Simulation summary

* bromargyrite (AgBr): an optimally tuned hybrid with spin-orbit coupling theoretical bandgap energy 2.8 eV [experimental value: band gap 2.68 eV (4.2 K, analysis of the indirect optical absorption edge)]
* KICl2 (Pnma): DFT-HSE06 theoretical bandgap energy 3.3 eV
* TlGaBi (P63/mmc): DFT-r2SCAN theoretical bandgap energy 0.0 eV
* ZnBr2 (R-3m): DFT-HSE06 theoretical bandgap energy 4.5 eV
* Li5NBr2 (Immm): r2SCAN+rVV10 theoretical bandgap energy 2.7 eV
* CaPb2TeO6 (R-3): DFT-HSE06 theoretical bandgap energy 4.3 eV
* W2Se3S (P-6m2): DFT-HSE06 theoretical bandgap energy 1.0 eV
* Hg4BClF3 (Pm): r2SCAN+rVV10 theoretical bandgap energy 0.0 eV
* Au2XeSe (P4/nmm): DFT-HSE06 theoretical bandgap energy 1.2 eV
* Ag2TaNbO6 (R3): DFT-HSE06 theoretical bandgap energy 3.4 eV
* LiAgMgI4 (I-4): r2SCAN+rVV10 theoretical bandgap energy 3.5 eV
* Li2MoO3S (Pmn21): DFT-HSE06 theoretical bandgap energy 3.8 eV
* Cu2HgTeI2 (Cmc21): DFT-HSE06 theoretical bandgap energy 2.0 eV
* SnIBr (Pnma): DFT-HSE06 theoretical bandgap energy 3.0 eV
* Mg4GeS5 (I4): DFT-r2SCAN theoretical bandgap energy 1.9 eV
* Rb2Cd2TeO6 (C2/m): DFT-r2SCAN theoretical bandgap energy 2.3 eV
* Ba2EuS7 (C2): DFT-r2SCAN theoretical bandgap energy 0.0 eV
* TlSn2I5 (I4/mcm): DFT-HSE06 theoretical bandgap energy 1.9 eV [experimental value: band gap 2.14 eV (indirect)]
* Cs4OCl2 (I4/mmm): DFT-HSE06 theoretical bandgap energy 1.7 eV
* LaPS (Pnma): DFT-r2SCAN theoretical bandgap energy 0.5 eV
* TlSbO3 (P-31c): G0W0 with spin-orbit coupling theoretical bandgap energy 4.4 eV
* RbCaSb (P4/nmm): DD-r2SCANH with spin-orbit coupling theoretical bandgap energy 2.8 eV
* AlS (R3m): r2SCAN+rVV10 theoretical bandgap energy 1.8 eV
* ScGaO3 (C2/m): DFT-r2SCAN theoretical bandgap energy 4.2 eV